Computed values

We ran PET-OMat-S (machine-learned potential) on rhombohedral CrNbN$_2$ (R$\bar{3}$m) and found that its lowest optical phonon at the zone centre (negative if imaginary) is -187.9 cm⁻¹. When tetragonal Co$_2$ZrSi$_2$ (I4/mmm) (-2.25% uniaxial strain parallel to [110]) is calculated with r2SCAN, the lowest optical phonon at the zone centre (negative if imaginary) is 169.0 cm⁻¹. We ran rigid-ion Morse (force field) on rutile-type ZrO$_2$ (P4$_2$/mnm) and found that its lowest optical phonon at the zone centre (negative if imaginary) is 145.5 cm⁻¹. When rhombohedral Na$_2$Li$_2$OS (R$\bar{3}$m) is calculated with PBEsol, the lowest optical phonon at the zone centre (negative if imaginary) is -225.7 cm⁻¹. When cubic Be$_4$Se$_3$S (P$\bar{4}$3m) (-3% isotropic strain within the (111) plane) is calculated with PBE, the lowest optical phonon at the zone centre (negative if imaginary) is 141.0 cm⁻¹ and the mean electronic relative permittivity is 5.922. We ran PET-MAD-S 1.6 (machine-learned potential) on tetragonal SnO$_2$ (P4$_2$/mnm) (in the PbO$_2$ lattice) and found that its lowest optical phonon at the zone centre (negative if imaginary) is 132.3 cm⁻¹. We ran MACE-MPA-0 (machine-learned potential) on L12 TiZn3 (Pm-3m) and found that its lowest optical phonon at the zone centre (negative if imaginary) is 133.7 cm⁻¹. When orthorhombic HfZr$_2$SiO$_8$ (Pmmm) is calculated with SevenNet-l3i5 (machine-learned potential), the lowest optical phonon at the zone centre (negative if imaginary) is -157.7 cm⁻¹. We ran PBEsol on orthorhombic HfSnO$_4$ (Cmmm) (+2% isotropic strain within the (001) plane) and found that its lowest optical phonon at the zone centre (negative if imaginary) is 120.2 cm⁻¹, its mean electronic relative permittivity is 4.556 and its long-wavelength refractive index (mean over directions) is 2.134. When tetragonal LaOF is calculated with PBE, the lowest optical phonon at the zone centre (negative if imaginary) is -59.78 cm⁻¹, the mean electronic relative permittivity is 3.610 and the long-wavelength refractive index (mean over directions) is 1.900. When 2H-SnS$_2$ (-3% uniaxial strain parallel to [11$\bar{2}$0]) is calculated with PBE+D3(BJ), the lowest optical phonon at the zone centre (negative if imaginary) is 195.5 cm⁻¹, the mean electronic relative permittivity is 8.217 and the long-wavelength refractive index (mean over directions) is 2.867. As measured, unstrained SnS2 (P-3m1) has an electronic permittivity of 5.7 (along c) and a refractive index of 2.85 (at 589 nm, middle principal value). We ran PW91 on TlNa2 (P6/mmm) and found that its lowest optical phonon at the zone centre (negative if imaginary) is -118.7 cm⁻¹. We ran PBEsol on cubic AgPO$_3$ (Fd$\bar{3}$m) and found that its lowest optical phonon at the zone centre (negative if imaginary) is -66.59 cm⁻¹. When tetragonal ZnHgS$_2$ (P$\bar{4}$m2) ([100] axis strained by +1.5%, remaining dimensions unchanged) is calculated with Stillinger-Weber (force field), the lowest optical phonon at the zone centre (negative if imaginary) is 89.37 cm⁻¹. When trigonal Pb$_3$SeTe$_2$ (P$\bar{3}$m1) is calculated with PBEsol, the lowest optical phonon at the zone centre (negative if imaginary) is 45.63 cm⁻¹. We ran SevenNet-0 (machine-learned potential) on CoNi7Ge4Si4 (Pm) and found that its lowest optical phonon at the zone centre (negative if imaginary) is 61.11 cm⁻¹. We ran MACE-MPA-0 (machine-learned potential) on ZrSnH4 (R-3m) and found that its lowest optical phonon at the zone centre (negative if imaginary) is 61.53 cm⁻¹. When rhombohedral GaB$_3$SbN$_3$ (R3m) is calculated with PET-OMat-S (machine-learned potential), the lowest optical phonon at the zone centre (negative if imaginary) is 184.3 cm⁻¹. When a two-dimensional (2D) nanosheet of WS$_2$ (uniaxial ΔL/L$_0$ = +1% along the in-plane direction orthogonal to a shortest lattice vector) is calculated with Stillinger-Weber (force field), the lowest optical phonon at the zone centre (negative if imaginary) is 276.3 cm⁻¹. We ran LDA on MgSiO$_3$ ilmenite and found that its lowest optical phonon at the zone centre (negative if imaginary) is 295.8 cm⁻¹, its mean electronic relative permittivity is 3.125, its long-wavelength refractive index (mean over directions) is 1.768 and its birefringence (extraordinary less ordinary index) is -0.035. In experiments on MgSiO3 (Pbca), the electronic permittivity is 2.66 (along c, 60 K, polarised infrared reflectance). In experiments on MgSiO3 (clinoenstatite), the refractive index is 1.66 (at 589 nm, single listed index). In experiments on MgSiO3 (enstatite, Pbca), the size of the birefringence is 0.009 (single crystal, at 589 nm, natural gem mineral). We ran MACE-MPA-0 (machine-learned potential) on LuYAl2O6 (Fm-3m) and found that its lowest optical phonon at the zone centre (negative if imaginary) is -300.6 cm⁻¹. We ran PBEsol on orthorhombic TaTiSi$_2$ (Cmmm) (biaxially strained by -3% in the (001) plane, cell otherwise fixed) and found that its lowest optical phonon at the zone centre (negative if imaginary) is 51.38 cm⁻¹. We ran PBE on KTaO3 (Pm-3m) (-3% uniaxial strain along [111]) (remark: doubtful) and found that its lowest optical phonon at the zone centre (negative if imaginary) is 15.86 cm⁻¹. We ran PET-MAD-S 1.6 (machine-learned potential) on CsRbCl2 (P4/mmm) and found that its lowest optical phonon at the zone centre (negative if imaginary) is 46.32 cm⁻¹. When hcp Au (P6$_3$/mmc) is calculated with MACE-MPA-0 (machine-learned potential), the lowest optical phonon at the zone centre (negative if imaginary) is 38.50 cm⁻¹. When orthorhombic MgSiN$_2$ (-1.2% isotropic strain within the (010) plane) is calculated with PBEsol, the lowest optical phonon at the zone centre (negative if imaginary) is 214.2 cm⁻¹ and the mean electronic relative permittivity is 4.414. We ran PBEsol on tetragonal CsAs$_4$F$_{13}$ (I$\bar{4}$) and found that its lowest optical phonon at the zone centre (negative if imaginary) is 37.73 cm⁻¹, its mean electronic relative permittivity is 2.376, its long-wavelength refractive index (mean over directions) is 1.542 and its birefringence (extraordinary less ordinary index) is 0.019. We ran PET-OMAD-S+D3(BJ) (machine-learned potential) on trigonal Cu$_2$InAlO$_4$ (P$\bar{3}$m1) (+1% isotropic strain within the (10$\bar{1}$0) plane) and found that its lowest optical phonon at the zone centre (negative if imaginary) is 46.01 cm⁻¹. We ran PBEsol on Bi2O2Te (I4/mmm) (on the lattice of Bi2O2Se) and found that its lowest optical phonon at the zone centre (negative if imaginary) is 81.99 cm⁻¹. When tetragonal K$_2$Na$_3$F$_5$ (I4/mmm) is calculated with PET-MAD-S 1.6 (machine-learned potential), the lowest optical phonon at the zone centre (negative if imaginary) is 60.63 cm⁻¹. We ran SevenNet-0 (machine-learned potential) on orthorhombic Sn$_3$Si$_7$ (Imm2) and found that its lowest optical phonon at the zone centre (negative if imaginary) is 64.09 cm⁻¹. When trigonal GeSi$_5$ (P3m1) (+1.5% isotropic strain within the (0001) plane) is calculated with PET-OMat-S (machine-learned potential), the lowest optical phonon at the zone centre (negative if imaginary) is 87.28 cm⁻¹.